* thallium zirconium chloride [Fm-3m]: DFT (PBE) net magnetization 0.00 μB/atom
* ordered ZrI₀.₅Br₁.₅ [P-6m2]: hybrid DFT (HSE06) calculated bandgap 0.77 eV
* antimony pentoxide [Ima2]: DFT (r2SCAN) average volume per atom 16.8 Å^3/atom; vs observed: Sb2O5 (C2/c): volume 11.37 Å³/atom (diffraction)
* MgMn6P4 [P-6m2]: DFT (PBE) net magnetization 0.00 μB/atom
* CaFe2Se4 [P4/nbm]: DFT (r2SCAN) net magnetization 0.00 μB/atom
* CaCo₃Si₂ [Imma]: DFT (r2SCAN) ΔEf -0.40 eV atom⁻¹
* CuOsF₆ [P-1]: hybrid DFT (HSE06) net magnetization 0.00 μB/atom
* Li₃AgF₅ [R-3c]: DFT (r2SCAN) average volume per atom 10.5 Å^3/atom
* Lu2PtGe6 [C2/m], no spin: DFT (r2SCAN) average volume per atom 19.2 Å^3/atom
* La₄Cu₂S₃ [P-3m1]: DFT (r2SCAN) net magnetization 0.00 μB/atom
* AgIn₅Se₈ [P-42m]: hybrid DFT (HSE06) calculated minimum direct energy gap 1.25 eV; vs observed: band gap 1.1 eV (polycrystal, UV-vis absorption edge)
* zinc indium sulfide [Cmmm]: DFT (PBE) ρ 4.62 g cm⁻³, signed distance to the hull of all other phases (positive above) 224 meV/atom, cohesive energy Ec 2.98 eV atom⁻¹, total density of states (TDOS) at EF 0.44 per eV per atom; vs observed: ZnIn2S4 ((III)a layered polytype, R3m): density 4.38 g/cm³
* Tl2SiAs2 [C2/c]: r²SCAN+rVV10 ΔEf -0.03 eV atom⁻¹
* half-Heusler LaPdBi: hybrid DFT (HSE06) ΔEf -1.22 eV atom⁻¹
* AgInS2 [Pna21]: r²SCAN+rVV10 ρ 4.91 g cm⁻³, signed distance to the hull of all other phases (positive above) -9 meV/atom, cohesive energy Ec 3.54 eV atom⁻¹; vs observed: AgInS2 (chalcopyrite, I-42d): density 5 g/cm³ (low-temperature form)
* AgCoF₅ [C2/c]: DFT (r2SCAN) ρ 4.53 g cm⁻³, signed distance to the hull of all other phases (positive above) -5 meV/atom, cohesive energy Ec 3.52 eV atom⁻¹
* CrCoB [Pnma], nonmagnetic calculation: DFT (r2SCAN) ΔEf -0.18 eV atom⁻¹
* cadmium metagermanate ilmenite: r²SCANh calculated minimum direct energy gap 3.42 eV, ρ 6.91 g cm⁻³, signed distance to the hull of all other phases (positive above) 14 meV/atom; vs observed: CdGeO3 (diopside type, C2/c): density 5.7 g/cm³ (direct density measurement)
* ZnBeS₂ [I-42d]: DFT (PBE) ρ 3.19 g cm⁻³, signed distance to the hull of all other phases (positive above) 82 meV/atom, cohesive energy Ec 3.60 eV atom⁻¹
* Be₄ReN₅ [Cc]: hybrid DFT (HSE06) calculated minimum direct energy gap 2.52 eV
* cesium manganese iodide [P6₃/mmc]: r²SCAN+U+rVV10 stabilization energy of the most stable spin configuration found, collinear or not, relative to the trial's own configuration 0.0 meV per magnetic atom, stabilisation energy of non-collinear magnetic order at fixed crystal structure 0.0 meV per magnetic atom, noncollinear stabilization energy relative to the most stable collinear configuration 0.0 meV per magnetic atom, energy gain of noncoplanar order over the lowest coplanar or collinear state 0.0 meV per magnetic atom, energy of the FM state above the lowest magnetic order (collinear or noncollinear) 23 meV per magnetic atom, μ₀M (noncollinearity allowed) 0.00 T
* Cr₃N₂ [I4/mmm], nonmagnetic calculation: DFT (PBE) ρ 6.81 g cm⁻³, cohesive energy Ec 4.90 eV atom⁻¹, total density of states (TDOS) at EF 0.90 per eV per atom
* dicalcium ruthenate [P2₁/c]: DFT (r2SCAN) average volume per atom 12.6 Å^3/atom; vs observed: Ca2RuO4 (Pbca): volume 12.69 Å³/atom (diffraction)
* K₄ZnP₂ [R-3m]: DFT (PBE) average volume per atom 34.9 Å^3/atom; vs observed: volume 34.53 Å³/atom (diffraction)
* TcMn₆Ir₆ [P4/mmm]: DFT (r2SCAN) ΔEf -0.41 eV atom⁻¹
* BaAc2Th2O8 [R-3m]: DFT (r2SCAN) ρ 8.83 g cm⁻³, signed distance to the hull of all other phases (positive above) 18 meV/atom, cohesive energy Ec 7.09 eV atom⁻¹
* lithium hexafluorosilicate [P321]: hybrid DFT (HSE06) calculated minimum direct energy gap 11.03 eV
* BaCaMo2O8 [P-3m1]: DFT (r2SCAN) clamped-ion permittivity ε∞ computed with the r2SCAN functional 2.81
* CsTlCl₄ [I4₁/a]: DFT (r2SCAN) net magnetization 0.00 μB/atom
* barium nickel vanadate [R-3]: DFT (PBE) net magnetization 0.00 μB/atom
* CsLiHg₂Br₆ [C2/m]: r²SCAN+rVV10 ΔEf -1.07 eV atom⁻¹
* LaBeCl₅ [P-1]: r²SCAN+rVV10 calculated bandgap 4.45 eV